Simulation summary

Crystal  Symmetry  Case  lab value  Functional  Remark  Result
trigonal MgZn2S3 (11-20)  P3m1, no. 156  5.8 Å thick  -  DFT (LDA)  -  calculated band gap 2.83 eV
trigonal Cs2CoNiCl6  P-3m1, no. 164  -  -  DFT-r2SCAN  -  formation energy -1.61 eV/atom
rhombohedral Y3AlN4 (11-20)  R-3m, no. 166  6.7 Å thick  -  HSEsol  -  electron affinity 1.62 eV
hexagonal ZnAg3 (0001)  P63/mmc, no. 194  11.6 Å thick  -  MACE-MPA-0 (machine-learned potential)  -  surface energy 0.72 J/m2
cubic RbKTiCl6  F-43m, no. 216  neutral rubidium interstitial (Rb_i), 36-atom supercell, elemental reference states  -  DFT-r2SCAN  doubtful: it includes the strain energy of another functional's geometry  formation energy -0.97 eV
η-MgZn2  P63/mmc, no. 194  magnesium-site scandium (Sc_Mg), 1 of 12 replaced  -  DFT-PBE  -  density of states within about 0.4 eV of the Fermi level 0.256 states/eV per atom
orthorhombic TaNb3Ru4 (010)  Cmmm, no. 65  11.9 Å thick  -  DFT-PBEsol  -  surface energy 3.17 J/m2
orthorhombic Nb2AsP  Imm2, no. 44  -  -  PW91  doubtful: it includes the strain energy of another functional's geometry  formation energy -0.82 eV/atom
monoclinic Hf2ZrS5Se  Cm, no. 8  -  -  HSE06@PBE  -  calculated band gap 1.57 eV
calcium carbide-II (010)  -  4.1 Å thick  -  DFT-r2SCAN  -  ionization energy 6.15 eV
rhombohedral Ga2AlN3  R3, no. 146  gallium-site germanium (Ge_Ga) (site 2 of 2), 1 of 16 replaced  -  PBE+D3(BJ)  doubtful: it includes the strain energy of another functional's geometry  substitution energy 2.25 eV
triclinic Sn3Si3Ge2  P1, no. 1  -  -  DFT-r2SCAN  -  mean distance from Si to its 4 nearest neighbours 2.539 Å
triclinic MgMn4O6  P-1, no. 2  neutral fluorine interstitial (F_i), 33 atoms per supercell  -  DFT-PBEsol  -  largest shift of a host atom 1.054 Å
trigonal SnGe  P3m1, no. 156  -  -  DFT-PBEsol  -  density of states within about 0.4 eV of the Fermi level 0.153 states/eV per atom
monoclinic Mo3IrO8  P2/m, no. 10  -  -  MACE-MPA-0 (machine-learned potential)  -  shear modulus (Hill average) 68.05 GPa; Young's modulus (Hill average) 184.2 GPa; highest zone-centre vibration of the computed cell 558.5 cm⁻¹; Poisson's ratio (Hill average) 0.354; longitudinal speed of sound in a polycrystal 6.522 km/s; transverse speed of sound in a polycrystal 3.103 km/s
orthorhombic TiSnS4  Imma, no. 74  -  -  DFT-PBEsol  -  shear modulus (Hill average) 25.65 GPa; Young's modulus (Hill average) 63.99 GPa; Poisson's ratio (Hill average) 0.247; longitudinal speed of sound in a polycrystal 4.454 km/s; transverse speed of sound in a polycrystal 2.581 km/s; elastic Debye temperature 308.2 K
tetragonal Zn2SeS  P-4m2, no. 115  -  -  rSCAN  -  volume 20.9 Å³/atom
BeBr2  Ibam  neutral Br vacancy, 30-atom cell, Br-rich  -  rev-vdW-DF2  -  formation energy 3.94 eV
hexagonal InAlTe2  P-6m2, no. 187  -  -  PET-OMat-S+D3(BJ) (machine-learned potential)  -  shear modulus (Hill average) 14.81 GPa; Young's modulus (Hill average) 37.45 GPa; elastic constant C11 60.08 GPa; elastic constant C12 20.93 GPa; elastic constant C13 12.35 GPa; elastic constant C33 36.57 GPa
monoclinic Ta5NbC6 (010)  C2/m, no. 12  9.5 Å thick  -  DFT-PBE  -  work function 4.00 eV
HfZr2Ti2N5  R-3m  C substituting for N (next to 6 Ti), 6.67% C  -  DFT-PBEsol  -  lattice constant a 3.120 Å; lattice constant c 38.32 Å; mean distance from the doped site to its 6 nearest neighbours 2.132 Å; change in volume per atom 0.439 %
ZnSnPAs  R3m  (11-20) surface, 6.2 Å film  -  DFT-PBE  -  mean distance to the nearest neighbour 2.465 Å; distance between the film's outermost nuclei 4.713 Å; shortest distance between two atoms 2.395 Å
ScAlO3  R32  -  -  DFT-PBEsol  -  mean electronic relative permittivity 4.148
hexagonal TaWTe4  P-6m2, no. 187  -  -  MS2  doubtful: it includes the strain energy of another functional's geometry  formation energy -0.22 eV/atom
tetragonal TiAl2 (001)  I41/amd, no. 141  18.1 Å thick  -  DFT-r2SCAN  doubtful: it includes the strain energy of another functional's geometry  surface energy 1.71 J/m2
Ca3La3Pb2  R-3m  -  -  DFT-r2SCAN  -  formation energy -0.45 eV/atom
rhombohedral BeSnAs2  R3m, no. 160  -  -  DFT (LDA)  -  lattice constant a 3.930 Å; lattice constant c 19.39 Å; density 5.331 g/cm³; mean distance to the nearest neighbour 2.359 Å; shortest distance between two atoms 2.290 Å
B2 CoAl  Pm-3m  (110) surface, 6.0 Å film  -  DFT-PBEsol  -  mean distance to the nearest neighbour 2.415 Å; distance between the film's outermost nuclei 4.147 Å; shortest distance between two atoms 2.382 Å
monoclinic W2MoGe2Si4  Cm, no. 8  neutral silicon vacancy (V_Si) (next to 5 Ge and 5 W), 27-atom supercell, elemental reference states  -  DFT-PBE  -  formation energy 1.89 eV
Al2Cu  C2/m  (001) surface, 13.5 Å film  -  DFT-PBEsol  -  work function 4.39 eV
tetragonal Pb2SSe (100)  P4/nmm, no. 129  4.3 Å thick  bulk PbS0.5Se0.5 (alloy, Fm-3m): band gap 0.33 eV (300 K)  DFT-HSE06  -  calculated band gap 2.24 eV
iron phosphorus trisulfide (FePS3)  -  freestanding sheet  -  HSEsol  -  electron affinity 4.07 eV